1. Zn2TeS (P-4m2): HSE06 calculated Eg (direct) 1.836 eV
2. C40 CrSi2, +2.4% [0001] uniaxial strain: HSEsol calculated Eg (direct) 1.630 eV [measured: unstrained CrSi2 (P6222): smallest direct gap = 0.67 eV (optical absorption)]
3. rhombohedral ScYGa2N4 (scandium yttrium gallium nitride) (R3m, No. 160), cell parameters taken from ScInGa2N4: PBE+rVV10L calculated Eg (direct) 1.028 eV
4. rhombohedral ordered K0.5Li0.5TaO3 (R3, No. 146): AM05 calculated Eg (direct) 4.597 eV
5. monoclinic ordered In0.25Ga0.75N (Cm, No. 8), (100) plane strained biaxially by -0.5%: HSE06@PBE calculated Eg (direct) 1.965 eV [measured: In0.25Ga0.75N (alloy, P63mc): band gap = 2.55 eV (film, 105 nm, 295 K, optical transmission)]
6. tetragonal ordered Sr0.5Ca0.5TiO3 (P4/mmm, No. 123), cell parameters taken from SrCaHf2O6: r2SCAN calculated Eg (direct) 2.037 eV
7. Ag2HfMoF12 (Cmmm), +2% uniaxial strain along [010]: PBE0 (remark: doubtful: the step to a band edge, which was taken from another method's bands, may not hold here) calculated Eg (direct) 1.515 eV
8. H2Se (P42nm): rev-vdW-DF2 calculated Eg (direct) 3.322 eV
9. rhombohedral Ba2HgGa2O6 (barium mercury gallium oxide) (R-3m, No. 166): HSE06@PBE calculated Eg (direct) 2.146 eV
10. rhombohedral BiSb3Te6 (R3m, No. 160): r²SCAN+rVV10 (remark: doubtful: the gap is so narrow that the bands may be crossed or inverted) calculated Eg (direct) 0.132 eV [measured: BiSb3Te6 (alloy, R-3m): band gap = 0.17 eV (FTIR absorption edge)]
11. ordered W0.5Mo0.5S2, free-standing 2D crystal, +0.75% uniaxial strain along the shortest lattice vector: HSE06 calculated Eg (direct) 2.195 eV
12. tetragonal ordered Hf0.5Ti0.5O2 (I-4m2, No. 119), [110]–[001] shear strain: +2.25%: PBE (remark: doubtful: the cells may differ in a second way, such as a distortion that only some of them made, so their differences needn't come from the stated change) calculated Eg (direct) 2.817 eV